We ran r2SCAN+rVV10 on trigonal Hf5Al2S12 [P-3m1, trigonal] and found that its net spin moment is 0.00 μB per atom.

When orthorhombic SnBaTlSbTe5 [Cmc21, orthorhombic] is calculated with r2SCAN+rVV10, the ΔH_f is -0.64 eV atom⁻¹.

We ran r2SCAN on trigonal AlBe2NaO4 [P-3m1, trigonal] and found that its ΔH_f is -2.83 eV atom⁻¹.

We ran HSE06 on double perovskite IrCuSr2O6 and found that its E_g^HSE06 is 1.86 eV.

We ran PBE on tetragonal Rh2Ru2BaB4 [P-4, tetragonal] and found that its average volume per atom is 13.2 Å^3/atom.

When LuFe2Co2 [I4/mmm] is calculated with PBE, the net spin moment is 1.43 μB per atom.

When RbAlMo2O8 [P-3] is calculated with r2SCAN, the average volume per atom is 16.5 Å^3/atom.

When NaLaO2 [C2/m] is calculated with HSE06, the computed band-gap energy is 5.01 eV.

When monoclinic VAgF7 [C2/c, monoclinic] is calculated with r2SCAN, the net spin moment is 0.00 μB per atom.

When Cs2TlCuF6 [Fm-3m] is calculated with r2SCAN+rVV10, the average volume per atom is 17.8 Å^3/atom.

We ran r2SCAN on tetragonal InY2Ge2 [P4/mbm, tetragonal] and found that its G-modulus is 34 GPa and its Young modulus is 88 GPa.

As measured, Sr2SiS4 (monoclinic P21/m) has a band gap of 4.35 eV (powder, diffuse reflectance). When Sr2SiS4 [Ama2] (start: r²SCAN) is calculated with G₀W₀@r2SCAN, the minimum direct G0W0 band gap (r2SCAN starting point) is 5.34 eV and the ΔE_g (direct minus fundamental, G0W0 from r²SCAN) is 0.12 eV.

We ran r2SCAN+rVV10 on tetragonal Ni2KTe2 [I4/mmm, tetragonal] and found that its ΔH_f is -0.46 eV atom⁻¹.

We ran r2SCAN on monoclinic WAcLuO6 [P21/m, monoclinic] and found that its computed direct gap E_g^dir is 2.88 eV.

We ran PBEsol on tetragonal Ru3LiSi2 [I4/mmm, tetragonal] and found that its density is 8.44 g/cc and its D(E_F) is 0.72 per eV per atom.

We ran r2SCAN+rVV10 on Li3NdC [P4mm] and found that its average volume per atom is 21.6 Å^3/atom.